{"formula": "Pd", "sg": "Fm-3m", "case": "(001) surface, 3.9 Å film", "xc": "DFT-PBEsol", "density of states within about 0.2 eV of the Fermi energy [states/eV per atom]": 2.075}
{"formula": "orthorhombic ordered W0.75Mo0.25S2", "sg": "Pmm2", "xc": "PBE+D3(BJ)", "unit-cell edge length a [Å]": 3.153, "b lattice parameter [Å]": 12.13, "unit-cell edge length c [Å]": 5.462}
{"formula": "PtNiAl2", "sg": "Pmn21", "case": "(100) surface, 6.2 Å film", "xc": "DFT-PBEsol", "surface energy σ [J/m^2]": 1.83}
{"formula": "CuPt-ordered Ga0.5Al0.5As", "xc": "PET-OMat-S (machine-learned potential)", "heat of formation [eV/atom]": -0.41}
{"formula": "monoclinic GeN4SiZn2", "sg": "Pc", "xc": "DFT-PBEsol", "m_h* (harmonic average over directions) [m₀]": 1.036}
{"formula": "monoclinic CdHg3Te6Zn2", "sg": "Cm", "xc": "DFT (LDA)", "computed lowest direct band-gap energy E_dir [eV]": 0.148}
{"formula": "(100)-oriented tetragonal Mg2N4SiSn surface", "sg": "I-4", "case": "thickness t = 11.8 Å", "xc": "DFT-r2SCAN", "vacuum work function [eV]": 5.46}
{"formula": "Li2NbBiO6", "sg": "R-3", "case": "(11-20) surface, 7.8 Å film", "xc": "DFT-PBEsol", "electron affinity χ [eV]": 6.04}
{"formula": "TiPtSi2", "sg": "Pmn21", "case": "(100) surface, 8.0 Å film", "xc": "DFT-PBEsol", "density of states within about 0.2 eV of the Fermi energy [states/eV per atom]": 0.479}
{"formula": "InGaAlAs3", "sg": "Imm2", "case": "(010) surface, 4.2 Å film", "xc": "DFT-PBE", "surface energy σ [J/m^2]": 0.45}
{"formula": "1T-HfSe2", "sg": "P-3m1", "case": "2D form, layer count 1", "xc": "r2SCAN+D3(BJ)", "computed electronic band gap [eV]": 0.99, "lab value": "bulk HfSe2 (P-3m1): band gap = 1.1 eV"}
{"formula": "(10-10)-oriented wurtzite TeZn surface", "sg": "P63mc", "case": "thickness t = 11.3 Å", "xc": "HSE06@PBE", "ionization potential [eV]": 5.70, "lab value": "TeZn (phase not stated): ionisation energy = 5.76 eV (photothreshold)"}